Simulation summary

r2SCAN gives AgMg2BaSi [I4mm] (+3% biaxial strain parallel to (001)) a lattice constant a of 4.714 Å, a unit cell dimension c of 11.66 Å, a density of 4.126 g/cm3, an average distance from each atom to its closest neighbor of 2.881 Å, a shortest Mg nearest-neighbour distance of 2.801 Å and a maximum first-shell bond length around magnesium of 2.906 Å. revTPSS predicts that Pd5Ni5Ta2 [Pmmm] has a D(E) averaged from about 0.4 eV below to about 0.4 eV above EF of 0.795 states/eV per atom. Experimentally, GaLiSe2 (Pna21) has a volume of 22.98 Å³/atom (diffraction). r2SCAN+D4 predicts that GaLiSe2 [P-4m2] has a cell volume per atom of 22.7 Å³/atom. PBEsol+DMFT gives TaMo2B2 [P4/mbm] (+1.6% biaxial strain in the (001) plane) a largest screened d-shell local moment in the paramagnetic phase of 0.095 Bohr magnetons, a maximum short-time (τ = 0) d-shell moment of 1.710 Bohr magnetons and a quasiparticle mass enhancement factor m*/mb of 1.060. PBEsol+D3 predicts that SrHOF [P63mc] has an electron band mass of 0.49 mₑ. r2SCAN+rVV10 predicts that C2H12B2N2 [P21/c] has a computed minimum vertical band gap of 6.721 eV. PET-OMAD-S (machine-learned potential) predicts that Mg4Sn3 [Immm] (+3.6% shear strain between [100] and [010]) has a total energy per atom referenced to zero strain of 1.181 meV atom⁻¹ and a shear stress of 0.459 GPa. PBEsol gives GeSiC [Ima2] (pressurized to 3 GPa) a cell volume per atom of 13.1 Å³/atom. PBEsol gives Cd3Ir4Fe [P4/mmm] a cell volume per atom of 15.4 Å³/atom. PET-OMat-S (machine-learned potential) predicts that Zr4WMn5 [P4/mmm] has a cell volume per atom of 15.5 Å³/atom. PBEsol gives CrFe6Ni7 [P4/mmm] (at 1.5 GPa) a D(E) averaged from about 0.4 eV below to about 0.4 eV above EF of 0.894 states/eV per atom, a spin polarization around the Fermi energy of -14.90 % and a highest spin moment of any atom of 2.457 Bohr magnetons. TM predicts that Pd3Pt3Sc2 [Pmmm] has an E_f of -0.90 eV/atom.